Computed values

| crystal | symmetry | system | experiment | theory | remark | result |
|---|---|---|---|---|---|---|
| tetragonal Al4NiZn(110) slab | I41/amd, no. 141 | 10.2 Å thick film | - | HSE06 | doubtful: it includes the strain energy of another functional's geometry | surface energy 1.37 J/m² |
| Al4Si2SeS | I-4 | - | - | HSE06 | - | elastic Debye temperature 448.1 K |
| cubic BaHgKSb | F-43m, no. 216 | neutral barium vacancy (VBa), periodic cell with 32 atoms | - | PBEsol+D3 | - | calculated gap between filled and empty levels 0.000 eV |
| rhombohedral Cr3V3W2 | R-3m, no. 166 | - | - | mBEEF | doubtful: it includes the strain energy of another functional's geometry | energy of formation 0.05 eV per atom |
| Y2FeCo3 | P63/mmc | (10-10) surface, 4.4 Å film | - | r²SCAN | - | net moment 1.10 μB per atom |
| LuBiO4 | P21/c | (100) surface, 7.6 Å film | - | TASK | - | ionization potential 5.63 eV |
| tetragonal ordered AgCl0.5Br0.5(110) slab | I-42d, no. 122 | 4.2 Å thick film | - | TASK | - | ionization potential 6.18 eV |
| alpha-FeO4S | - | neutral iron vacancy (VFe), 36-atom supercell, elemental reference states | - | PBEsol | doubtful: it relaxed to a cell whose proportions differ from the given one's by over 8% | defect formation energy -0.32 eV |
| LiNbO3-type MgO3Ti | - | strontium substitutional on titanium (SrTi), substituted fraction x = 1/8 | undoped MgO3Ti (R-3): band gap = 3.7 eV (298 K) | LAK | - | calculated widest gap near the Fermi level 2.418 eV; calculated gap between filled and empty levels 0.711 eV |
| tetragonal AsBaMn2P | I4mm, no. 107 | - | - | PBEsol+DMFT | - | largest lasting moment of a d shell in the paramagnet 2.462 μB; largest instantaneous moment of a d shell 2.955 μB |
| Mg3Nb6O11 | P-3m1 | Ti substituting for Nb, 1 in 12 | - | HSE06 | doubtful: it includes the strain energy of another functional's geometry | substitution energy -0.37 eV |
| trigonal AsAuHLa | P3m1, no. 156 | - | - | PET-OMat-S (machine-learned potential) | - | lowest optical phonon at the zone centre (negative if imaginary) 81.34 cm⁻¹ |
| tetragonal BaInMgPt2 | I-4m2, no. 119 | cadmium substitutional on indium (CdIn), substituted fraction x = 1/5 | - | PBEsol | - | density of states within about 0.4 eV of the Fermi level 0.458 states/eV per atom |
| tetragonal ordered AgIn0.5Ga0.5Te2(100) slab | I-42m, no. 121 | 15.7 Å thick film | AgIn0.5Ga0.5Te2 (alloy, I-42d): band gap = 1.12 eV (film, 295 K, optical absorption edge) | r²SCAN | - | calculated band gap 0.65 eV |
| orthorhombic In2N3Sc(010) slab | Immm, no. 71 | 4.6 Å thick film | - | HSE06 | - | mean distance to the nearest neighbour 2.245 Å; distance between the film's outermost nuclei 2.343 Å; shortest distance between two atoms 2.181 Å |
| tetragonal Al3La2Pt4Si | P-4m2, no. 115 | neutral interstitial platinum (Pt_i), periodic cell with 30 atoms | - | r²SCAN | - | density of states within about 0.4 eV of the Fermi level 0.507 states/eV per atom |
| Co3Sn7 | Im-3m | - | - | HSE06 | - | density of states within about 0.4 eV of the Fermi level 0.301 states/eV per atom |
| trigonal Hf6PtSe2 | P31m, no. 157 | - | - | r²SCAN | - | density of states within about 0.4 eV of the Fermi level 0.516 states/eV per atom |
| monoclinic S4SnZr | P21, no. 4 | - | - | PET-OMAD-S (machine-learned potential) | - | lowest optical phonon at the zone centre (negative if imaginary) 69.72 cm⁻¹ |
| NbS3SeW | - | isolated sheet | - | HSEsol+SOC | doubtful | work function 6.15 eV |
| GaNi2Zr | - | slab model of the (110) surface, about 8 Å thick, with germanium in place of the outermost gallium | - | PBEsol | - | work function 3.80 eV |
| rhombohedral AsCsPb(010) slab | R3m, no. 160 | 10.9 Å thick film | - | LDA | - | electron affinity 2.69 eV |
| trigonal In3La3RhSn2 | P31m, no. 157 | neutral tin vacancy (VSn), 27-atom supercell, elemental reference states | - | r²SCAN | - | defect formation energy 1.81 eV |
| Ba2AlTe4 | P21/m | I substituting for Te (site 1 of 3), 1 in 16 | - | r²SCAN | doubtful | substitution energy -0.39 eV |